crystal	space group	system	method	remark	result	experiment
InAg2NaCl6	R3	-	hybrid DFT (HSE06)	-	calculated widest gap in the density of states around E_F 3.514 eV; calculated energy separation between the highest filled and lowest empty states 3.514 eV	-
CaIrO3-type MgGeO3	-	-	GW (G0W0 from r²SCAN)	-	calculated widest gap in the density of states around E_F 5.491 eV; calculated energy separation between the highest filled and lowest empty states 5.491 eV	MgGeO3 (Pbca): optical gap 5.68 eV (polycrystal, 295 K, diffuse reflectance)
TiCa4N4	P-1	point defect As_N (site 2 of 4), 1 in 16	AM05	-	calculated widest gap in the density of states around E_F 1.384 eV; calculated energy separation between the highest filled and lowest empty states 1.384 eV	-
Al6GaP7	R3	-	r²SCAN0	-	calculated widest gap in the density of states around E_F 3.138 eV; calculated energy separation between the highest filled and lowest empty states 3.138 eV	-
Ni4ZrHf2Sb4	I-42m	-	r²SCAN+rVV10	-	calculated widest gap in the density of states around E_F 0.789 eV; calculated energy separation between the highest filled and lowest empty states 0.789 eV	-
SrZnO2	P3121	neutral O vacancy, 36-atom cell	DFT (r2SCAN)	-	calculated widest gap in the density of states around E_F 2.226 eV; calculated energy separation between the highest filled and lowest empty states 2.226 eV	SrZnO2 (Pnma): band gap 3.95 eV (nanostructure, optical absorption edge)
Ca5VO6	C2/m	-	SOGGA	not the ground state	calculated widest gap in the density of states around E_F 0.462 eV; calculated energy separation between the highest filled and lowest empty states 0.462 eV	-
Hg2MgTe3	P3m1	neutral point defect V_Te (site 1 of 6), 48-atom cell	HLE16	-	calculated widest gap in the density of states around E_F 0.678 eV; calculated energy separation between the highest filled and lowest empty states 0.678 eV	-
AgLaBaS3	P21/m	neutral point defect V_La, 24-atom cell	BLYP	-	calculated widest gap in the density of states around E_F 1.560 eV; calculated energy separation between the highest filled and lowest empty states 0.000 eV	-
perovskite SnCaO3	-	point defect Bi_Ca, 1 in 8	hybrid DFT (HSE06)	-	calculated widest gap in the density of states around E_F 3.151 eV; calculated energy separation between the highest filled and lowest empty states 0.000 eV	undoped SnCaO3 (orthorhombic perovskite, Pnma): band gap 4.4 eV
ordered MgSi0.5Ge0.5O3	P1	neutral point defect V_Mg (4-fold site), 30-atom cell	HSE06@PBE	-	calculated widest gap in the density of states around E_F 2.423 eV; calculated energy separation between the highest filled and lowest empty states 2.423 eV	-
ZnLiCl3	C2/m	neutral point defect V_Zn, 30-atom cell	HSEsol	-	calculated widest gap in the density of states around E_F 3.325 eV; calculated energy separation between the highest filled and lowest empty states 2.164 eV; total magnetization of the cell 2 Bohr magnetons; largest local spin magnetic moment μ_spin 0.756 Bohr magnetons	-
BiYCl6	C2	-	rVV10	-	calculated widest gap in the density of states around E_F 3.869 eV; calculated energy separation between the highest filled and lowest empty states 3.869 eV	-
15R-SiC	-	-	hybrid DFT (HSE06)	-	calculated widest gap in the density of states around E_F 2.865 eV; calculated energy separation between the highest filled and lowest empty states 2.865 eV	band gap 3.0 eV (15R, indirect)
ordered In0.125Ga0.875Sb	Cm	-	hybrid DFT (HSE06)	-	calculated widest gap in the density of states around E_F 0.454 eV; calculated energy separation between the highest filled and lowest empty states 0.454 eV	-
MgPb3Sn2Te6	P-1	neutral Te vacancy (next to 2 Mg, 3 Pb and 1 Sn), 36-atom cell	DD-r²SCANH+SOC	-	calculated widest gap in the density of states around E_F 0.585 eV; calculated energy separation between the highest filled and lowest empty states 0.585 eV	-
cubic perovskite CdCsF3	-	point defect Al_Cd, 1 in 7	hybrid DFT (HSE06)	-	calculated widest gap in the density of states around E_F 5.154 eV; calculated energy separation between the highest filled and lowest empty states 0.000 eV	-
Y4Zr3O12	P-1	H substituting for O (site 1 of 6), 1 in 24	hybrid DFT (HSE06)	-	calculated widest gap in the density of states around E_F 4.076 eV; calculated energy separation between the highest filled and lowest empty states 1.428 eV; total magnetization of the cell 1 Bohr magnetons; largest local spin magnetic moment μ_spin 0.207 Bohr magnetons	-
MnBi2ZnO6	R3	neutral point defect Zn_Bi (site 1 of 2), 30-atom cell	hybrid DFT (HSE06)	-	calculated widest gap in the density of states around E_F 1.236 eV; calculated energy separation between the highest filled and lowest empty states 1.236 eV; total magnetization of the cell 8 Bohr magnetons; largest local spin magnetic moment μ_spin 2.804 Bohr magnetons	-
chalcostibite CuSbS2	-	-	DFT-PBEsol	-	calculated widest gap in the density of states around E_F 0.625 eV; calculated energy separation between the highest filled and lowest empty states 0.625 eV	band gap 1.4 eV (powder, diffuse reflectance)
Al4MgO7	C2/c	neutral point defect V_Mg, 48-atom cell	revPBE0	-	calculated widest gap in the density of states around E_F 4.083 eV; calculated energy separation between the highest filled and lowest empty states 2.353 eV; total magnetization of the cell 2 Bohr magnetons; largest local spin magnetic moment μ_spin 0.750 Bohr magnetons	-
stannite HgCu2SiTe4	I-42m	-	DFT (r2SCAN)	-	calculated widest gap in the density of states around E_F 0.293 eV; calculated energy separation between the highest filled and lowest empty states 0.293 eV	-
ordered In0.75Al0.25N	Pmn21	neutral point defect V_N (site 1 of 4), 32-atom cell	hybrid DFT (HSE06)	doubtful: the k-mesh, or the interpolation on it, may be too coarse	calculated widest gap in the density of states around E_F 1.659 eV	-
inverse spinel Ga2CuO4	Imma	point defect Al_Ga (4-fold site), 1 in 8	hybrid DFT (HSE06)	-	calculated widest gap in the density of states around E_F 3.252 eV; calculated energy separation between the highest filled and lowest empty states 3.252 eV; total magnetization of the cell 4 Bohr magnetons; largest local spin magnetic moment μ_spin 0.769 Bohr magnetons	Ga2CuO4 (amorphous): optical gap 3.59 eV (film, as-deposited by RF sputtering, not crystallized, Tauc plot)